First-principles data

At the r2SCAN level, BaCa₃Pt₆Cu₂ (space group R3m) shows a lattice constant a of 5.537 Å, a lattice constant c of 25.41 Å, a density of 11.48 g/cm³ and a mean distance to the nearest neighbour of 2.772 Å.

According to PBEsol, Fe₅Pt₄Ni (space group Pmmm) has a lattice constant a of 2.660 Å, a lattice constant b of 3.674 Å, a lattice constant c of 13.22 Å, a density of 14.37 g/cm³ and a mean distance to the nearest neighbour of 2.564 Å.

According to PBE+U, KCdCoF6 (space group Imma) has a lattice constant a of 7.370 Å, a lattice constant b of 7.440 Å and a lattice constant c of 10.12 Å.

At the r2SCAN level, Ba2CaNbS6 (space group C2/m) (at 2 GPa) shows a lattice constant a of 12.27 Å, a lattice constant b of 6.679 Å, a lattice constant c of 7.478 Å, a density of 3.993 g/cm³, a mean distance to the nearest neighbour of 2.589 Å and a shortest distance from S to its first shell of neighbours of 2.419 Å.

According to r2SCAN, BaLuP₂O₈ (space group P3̄m1) has a lattice constant a of 5.357 Å, a lattice constant c of 7.565 Å, a density of 4.436 g/cm³, a mean distance to the nearest neighbour of 1.698 Å, a shortest distance from Lu to its first shell of neighbours of 2.174 Å and a longest distance from Lu to its first shell of neighbours of 2.174 Å.

At the r2SCAN level, brookite (titanium(IV) oxide) (under biaxial strain of +1.5% in the (001) plane) shows a lattice constant a of 5.227 Å, a lattice constant b of 9.333 Å, a lattice constant c of 5.379 Å, a density of 4.043 g/cm³, a mean distance to the nearest neighbour of 1.903 Å and a shortest distance from Ti to its first shell of neighbours of 1.881 Å. As measured, TiO2 (Pbca) has a = 5.138 Å (single crystal, 298 K, single-crystal X-ray diffraction, on the paper's own axes). As measured, unstrained TiO2 (brookite, Pbca) has a density of 4.119 g/cm³ (X-ray density).

According to r2SCAN, Ta4Mo3Ir (space group Pmmm) (+0.8% biaxial strain in the (001) plane) has a lattice constant a of 3.252 Å, a lattice constant b of 4.563 Å, a lattice constant c of 8.960 Å, a density of 15.04 g/cm³, a mean distance to the nearest neighbour of 2.756 Å and a shortest distance from Ta to its first shell of neighbours of 2.730 Å.

According to r2SCAN, MgZn4Se2Te3 (space group R3m) (-2% uniaxial strain along [11-20]) has a lattice constant a of 4.239 Å, a lattice constant c of 52.48 Å, a density of 5.114 g/cm³, a mean distance to the nearest neighbour of 2.551 Å, a shortest distance from Se to its first shell of neighbours of 2.450 Å and a longest distance from Se to its first shell of neighbours of 2.555 Å.

At the r2SCAN level, Lu₂OS₂ (space group P2₁/c) (under 10 GPa pressure) shows a lattice constant a of 7.856 Å, a lattice constant b of 6.621 Å, a lattice constant c of 6.570 Å, a density of 8.505 g/cm³, a mean distance to the nearest neighbour of 2.350 Å and a shortest distance from Lu to its first shell of neighbours of 2.152 Å.

At the PBEsol level, perovskite potassium zinc trifluoride shows a lattice constant a of 4.058 Å, a density of 4.012 g/cm³, a mean distance to the nearest neighbour of 2.197 Å, a shortest distance from K to its first shell of neighbours of 2.870 Å and a longest distance from K to its first shell of neighbours of 2.870 Å. As measured, it has a = 4.055 Å (cubic perovskite, X-ray diffraction) and a density of 4.024 g/cm³ (cubic perovskite, 295 K, X-ray density).

At the HSE06 level, SrAg2GeS3Se (space group P21) shows a lattice constant a of 7.118 Å, a lattice constant b of 6.856 Å, a lattice constant c of 7.771 Å, a density of 4.827 g/cm³, a mean distance to the nearest neighbour of 2.414 Å and a β of the conventional cell of 90.80 °.

At the r2SCAN+D3(BJ) level, montroydite (HgO) (space group Pnma) shows a lattice constant a of 6.687 Å, a lattice constant b of 5.492 Å, a lattice constant c of 3.534 Å, a density of 11.09 g/cm³, a mean distance to the nearest neighbour of 2.057 Å and a shortest distance from O to its first shell of neighbours of 2.057 Å. In experiments on it, a = 6.612, b = 5.52, c = 3.521 Å (on the paper's own axes) and the density is 11.14 g/cm³ (293 K, red form).

At the PBEsol level, Cu₂Co₃ (space group Fmmm) (under 5 GPa pressure) shows a lattice constant a of 2.596 Å, a lattice constant b of 4.017 Å, a lattice constant c of 20.35 Å, a density of 9.510 g/cm³, a mean distance to the nearest neighbour of 2.375 Å and a mean distance from the Cu site to its 10 nearest neighbours of 2.455 Å.

At the rVV10 level, C8H22N2O20 (space group P-1) (at 4.5 GPa) shows a lattice constant a of 5.565 Å, a lattice constant b of 6.941 Å, a lattice constant c of 10.16 Å, a density of 2.010 g/cm³, a mean distance to the nearest neighbour of 1.134 Å and a shortest distance from C to its first shell of neighbours of 1.241 Å. Experimentally, C8H22N2O20 (P-1) has a = 6.237, b = 7.194, c = 10.475 Å (single crystal, 100 K, single-crystal X-ray diffraction, on the paper's own axes).

According to r2SCAN, BaPbCo2O6 (space group P-6m2) (spins ferromagnetic) has a lattice constant a of 5.561 Å, a lattice constant c of 4.693 Å, a density of 7.379 g/cm³ and a mean distance to the nearest neighbour of 2.051 Å.

According to r2SCAN, VMoPt14 (space group Imm2) has a lattice constant a of 5.510 Å, a lattice constant b of 9.218 Å, a lattice constant c of 9.557 Å, a density of 19.69 g/cm³ and a mean distance to the nearest neighbour of 2.734 Å.